Simulation summary

formula; symmetry; method; result; experimental value
TiSi; Cmmm; SCAN; density of states within about 0.2 eV of the Fermi level 0.494 states/eV per atom; -
Mo; -; DFT (PBE); "density of states within about 0.2 eV of the Fermi level 0.628 states/eV per atom; mean Fermi velocity 7.780 10⁵ m/s; shear modulus (Hill average) 121.4 GPa; Young's modulus (Hill average) 316.1 GPa; elastic constant C11 469.1 GPa; elastic constant C12 163.7 GPa"; shear modulus 120 GPa (polycrystal, arc-cast), Young's modulus 330 GPa (bcc, 293 K), C11 464.8 GPa (298 K, ultrasonic pulse superposition), C12 172 GPa (single crystal, 293 K)